First-principles data

## Ca2NiAuN (P4/mmm)
LDA results
remark: doubtful: the average over energy may be far from the value at the Fermi level itself, and can even change the other way
density of states within about 0.2 eV of the Fermi level: 0.437 states/eV per atom

## MgLuYAl (F-43m)
HSE06 results
volume: 24.1 Å³ per atom

## Rb3Al2GaBi3H3 (R3)
MACE-MPA-0 (machine-learned potential) results
bulk modulus: 21 GPa

## CsMg4P3 (P4/mmm)
PBEsol results
elastic Debye temperature: 314.3 K

## ordered Hg0.8Mg0.2S (R3m)
HISS results
calculated smallest direct gap: 1.175 eV

## Hf3SnH (Pm-3m)
HSE06 results
density of states within about 0.2 eV of the Fermi level: 0.648 states/eV per atom

## sodium tetrachlorozincate (Cmmm)
PET-OMat-S (machine-learned potential) results
energy of formation: -1.66 eV per atom

## indium bismuthide (F-43m)
LDA results
volume: 36.4 Å³ per atom
observed: InBi (P4/nmm): volume = 29.88 Å³/atom (diffraction)

## rock-salt indium monoselenide, biaxial ε_∥ = +2.25%, (001) plane
PET-OMAD-S (machine-learned potential) results
lowest optical phonon at the zone centre (negative if imaginary): 70.68 cm⁻¹

## Ti3Si (I4/mmm), on the lattice of Ti3Ge
r2SCAN results
density of states within about 0.2 eV of the Fermi level: 0.826 states/eV per atom
mean Fermi velocity: 2.779 10⁵ m/s
Drude plasma energy (mean over directions): 3.619 eV
Drude plasma energy (in the basal plane): 3.864 eV
Drude plasma energy (along c): 3.069 eV
resistivity times mean free path, ρλ (mean over directions): 13.05 10⁻¹⁶ Ω m²

## K2BaTa2O7 (I4/mmm), in the unit cell of K2SrTa2O7
r2SCAN results
remark: without LO-TO splitting
top optical phonon: 828 cm⁻¹

## AgCu2Cl4 (I-4)
OFR2 results
energy of formation: -0.57 eV per atom

## Ba3Ti2Se6 (I4/mmm)
PBEsol results
volume: 27.9 Å³ per atom

## AcAg2BSe3S (P1)
r2SCAN results
lattice constant a: 6.099 Å
lattice constant b: 6.173 Å
lattice constant c: 6.183 Å
density: 6.718 g/cm³
mean distance to the nearest neighbour: 2.293 Å
shortest distance from Se to its first shell of neighbours: 2.083 Å

## InAl2N3 (Imm2), -0.5% biaxial strain in the (010) plane
vdW-DF-cx results
energy relative to the unstrained cell: 0.729 meV/atom
mean in-plane stress, positive in tension: -1.820 GPa

## Mg6Al2N (Fm-3m), in the unit cell of Mg6Ga2N
LDA results
calculated band gap: 0.00 eV

## Lu3InS6 (R3), on the lattice of Y3InS6
r2SCAN results
lowest optical phonon at the zone centre (negative if imaginary): 66.38 cm⁻¹
mean electronic relative permittivity: 6.211
long-wavelength refractive index (mean over directions): 2.492
birefringence (extraordinary less ordinary index): -0.024

## ordered In0.75Al0.25As0.75Sb0.25 (Pmm2), at 1 GPa
HSE06 results
longest distance from As to its first shell of neighbours: 2.658 Å
change in volume: -1.667 %

## La5YSc2O12 (P1)
MACE-MPA-0 (machine-learned potential) results
transverse speed of sound in a polycrystal: 2.952 km/s
elastic Debye temperature: 388.6 K

## Y2Zn (I4/mcm)
HSE06 results
remark: doubtful: it includes the strain energy of another functional's geometry
energy of formation: -0.19 eV per atom

## OsB (I41md)
PBEsol results
resistivity from phonons at 300 K (in the basal plane): 21.33 μΩ cm
resistivity from phonons at 300 K (along c): 19.78 μΩ cm
electron-phonon coupling constant λ: 0.521
electrons' mean free path at 300 K: 5.151 nm

## LaCoP (I41md)
r2SCAN results
remark: without LO-TO splitting
top optical phonon: 307 cm⁻¹

## Sc2CuPdAl2 (C2/m)
r2SCAN results
mean distance from the Sc site to its 16 nearest neighbours: 3.088 Å

## TiSiC2 (P3m1)
PBEsol results
volume: 11.5 Å³ per atom